Calculated properties

At the LDA level, AuInTiZn (space group F-43m) shows an E_form of -0.19 eV/atom.

At the GGA-PBEsol level, As3Ga3InSb (space group Pm) shows an E_form of -0.21 eV/atom.

According to SCAN, CaMgO2 (space group Pmmn) (remark: doubtful: it includes the strain energy of another functional's geometry) has an E_form of -3.08 eV/atom.

At the r²SCAN level, CdI4Na2 (space group I-42m) shows an E_form of -1.24 eV/atom.

At the GGA-PBEsol level, Cu4RuTi3 (space group P4/mmm) shows an E_form of -0.27 eV/atom.

According to r²SCAN, Mo3O12W (space group P4) has an E_form of -2.11 eV/atom.

At the GAM level, Co4Ni (space group Immm) shows an E_form of 0.00 eV/atom.

At the RPA@r2SCAN level, BMgNi3 (space group Pm-3m) shows an E_form of -0.20 eV/atom.

At the LDA level, BeHg4Se5 (space group I-4) (remark: doubtful: it includes the strain energy of another functional's geometry) shows an E_form of -0.31 eV/atom.

At the GGA-PBEsol level, GeIr (space group P6_3/mmc) shows an E_form of -0.27 eV/atom. Experimentally, GeIr (Pnma) has a formation enthalpy of -66.21 kJ/mol (direct synthesis calorimetry).

At the r²SCAN level, HfZn4Zr (space group F-43m) shows an E_form of -0.29 eV/atom.

According to TM, CdHgSe4Zn2 (space group P3m1) has an E_form of -0.43 eV/atom.